Task: estimate the rev-vdW-DF2 result for TaWSe2Te2 in P-6m2 (pressure: 6 GPa).
Answer: unit-cell parameter a 3.410 Å, lattice parameter c 12.71 Å, ρ 10.10 g/cc, mean distance to the closest neighbouring atom 2.645 Å, smallest first-neighbour distance of tellurium 2.705 Å and longest center-to-vertex distance in the Te coordination polyhedron 2.705 Å

Task: estimate the EAM (force field) result for W3Co2Ni in P-3m1.
Answer: V/N 14.2 Å^3/atom

Q: What does DFT-r2SCAN give for SnCdO2 in P4mm (pressure: 3 GPa) (remark: doubtful: the average over energy may be far from the value at the Fermi level itself, and can even change the other way)?
A: The density of states within about 0.4 eV of the Fermi energy is 0.290 states/eV per atom.

Task: estimate the GFN1-xTB (tight binding) result for GeSi3 in P3m1.
Answer: V/N 22.6 Å^3/atom

Q: What does PET-MAD-S 1.6 (machine-learned potential) give for Sn2GePb in R3m?
A: The single-crystal elastic constant C44 is 15.22 GPa, the VRH Poisson's ratio is 0.311, the v_L (polycrystal) is 3.233 km s⁻¹, the polycrystalline shear wave velocity is 1.693 km s⁻¹ and the θ_D from elastic constants is 174.1 K.

Task: estimate the DFT-PBEsol result for cubic zinc sulfide (ε_biax = +1% in the (001) plane).
Answer: V/N 19.5 Å^3/atom
In experiments on unstrained ZnS (F-43m), the volume is 19.09 Å³/atom (diffraction).

Q: What does DFT-PBEsol give for Hf2ZrNbSi4 in Pmm2?
A: The formation energy is -0.53 eV atom⁻¹.

Q: What does PET-OMat-S (machine-learned potential) give for ordered AlAs0.4Sb0.6 in R3m?
A: The V/N is 27.5 Å^3/atom.

Q: What does rev-vdW-DF2 give for PbGeO2 in P4/nmm?
A: The ρ is 7.345 g/cc, the mean distance to the closest neighbouring atom is 2.178 Å, the unit-cell parameter a is 3.804 Å, the lattice parameter c is 9.744 Å and the avg. NN distance at the Pb site (4 neighbors) is 2.295 Å.

Q: What does CHGNet 0.3.0 (machine-learned potential) give for ordered Ge0.125Si0.875 in Amm2 (+1% strain applied along the [001] axis)?
A: The strain energy E_s is 0.384 meV atom⁻¹ and the uniaxial stress (+ tensile, − compressive) is 0.610 GPa.

Q: What does DFT (LDA) give for AgAuSn in I4/mmm?
A: The computed E_gap is 0.00 eV.

Q: What does DFT (LDA) give for NbRu2Al in P4/mmm (strained +6.75% in shear between [110] and [001])?
A: The computed E_gap is 0.00 eV.

Task: estimate the WC result for β-palladium hydride (ε_biax = -0.8% in the (001) plane).
Answer: computed E_gap 0.00 eV
Measurements on unstrained PdH (Fm-3m) find a band gap of 0 eV (a metal, no gap).

Q: What does DFT-PBE give for ordered Sn0.5Ge0.5O2 in Imm2?
A: The formation energy is -1.55 eV atom⁻¹.

Task: estimate the DFT-r2SCAN result for AuAg9In2 in Cmmm (+0.8% strain applied along the [100] axis).
Answer: unit-cell parameter a 5.875 Å, lattice parameter b 17.66 Å, lattice parameter c 4.186 Å, ρ 10.68 g/cc, mean distance to the closest neighbouring atom 2.913 Å and smallest first-neighbour distance of indium 2.914 Å

Q: What does DFT-r2SCAN give for ZrTaC2 in R-3m?
A: The unit-cell parameter a is 3.232 Å, the lattice parameter c is 15.93 Å, the ρ is 10.24 g/cc and the mean distance to the closest neighbouring atom is 2.269 Å.

Q: What does PBE+D3(BJ) give for silver(II) fluoride (AgF2) in Fm-3m?
A: The ρ is 6.114 g/cc, the mean distance to the closest neighbouring atom is 2.343 Å, the unit-cell parameter a is 5.411 Å and the smallest separation between any silver atom and another atom is 2.343 Å.
Experiment gives AgF2 (Pbca) a density of 5.942 g/cm³ (293 K).

Q: What does DFT-PBE give for silica (SiO2) in Pna2_1 (remark: doubtful)?
A: The directionally averaged hole effective mass (harmonic mean) is 2.304 mₑ.

Task: estimate the GW (G₀W₀@LDA) result for HfSnO4 in Cmmm.
Answer: computed E_gap 3.99 eV

Task: estimate the DFT-PBEsol result for CrTaS4 in Cmmm.
Answer: density of states within about 0.2 eV of the Fermi energy 0.414 states/eV per atom, degree of spin polarisation around E_F 38.83 % and maximum site-projected spin moment 2.396 Bohr magnetons

Q: What does DFT-HSE06 give for m-hafnium oxide?
A: The computed minimum direct energy gap is 5.716 eV.
Measurements on it find a smallest direct gap of 5.61 eV (monoclinic, powder, 300 K, diffuse reflectance).

Task: estimate the DFT-PBEsol result for ordered Mg0.5Cd0.5SnO3 in R3.
Answer: V/N 12.1 Å^3/atom

Q: What does rev-vdW-DF2 give for Ge2Mn2O5 in P-3m1?
A: The density of states within about 0.2 eV of the Fermi energy is 0.464 states/eV per atom, the degree of spin polarisation around E_F is -68.14 % and the maximum site-projected spin moment is 2.672 Bohr magnetons.

Q: What does PET-MAD-S 1.6 (machine-learned potential) give for Te2MoO9 in Cmmm (remark: without LO-TO splitting)?
A: The highest Γ-point phonon frequency is 936 1/cm.

Q: What does DFT-PBEsol give for ordered Cd0.25Mg0.5Zn0.25S0.75Se0.25 in Cm (ε_biax = +1.2% in the (001) plane)?
A: The computed minimum direct energy gap is 1.913 eV.

Q: What does rev-vdW-DF2 give for PbCdO2 in P4mm (lattice fixed to that of PbZnO2)?
A: The mean distance to the closest neighbouring atom is 2.222 Å and the avg. NN distance at the Cd site (4 neighbors) is 2.189 Å.

Task: estimate the DFT-PBEsol result for iron germanium sulfide (Fe2GeS4) in Fd-3m (ε_biax = +1.6% in the (001) plane).
Answer: computed E_gap 0.00 eV
In the lab, unstrained Fe2GeS4 (Pnma) shows a band gap of 1.36 eV (direct).

Task: estimate the SevenNet-l3i5 (machine-learned potential) result for antiperovskite Ti3AlC.
Answer: V/N 14.6 Å^3/atom

Q: What does DFT-r2SCAN give for Ti2SiGe in C2/m?
A: The V/N is 15.2 Å^3/atom.

Q: What does DFT-PBEsol give for SnSiC2 in P3m1?
A: The directionally averaged hole effective mass (harmonic mean) is 0.467 mₑ.

Q: What does DFT-PBEsol give for ordered VSe0.5S0.5 in C2/m?
A: The unit-cell parameter a is 13.48 Å, the lattice parameter b is 3.212 Å, the lattice parameter c is 5.700 Å, the ρ is 6.301 g/cc, the mean distance to the closest neighbouring atom is 2.357 Å and the β (conventional cell) is 114.5 deg.

Task: estimate the DFT-PBEsol result for Al5Co2MnNi2 in P4/mmm.
Answer: density of states within about 0.2 eV of the Fermi energy 0.499 states/eV per atom, degree of spin polarisation around E_F -17.92 % and maximum site-projected spin moment 1.989 Bohr magnetons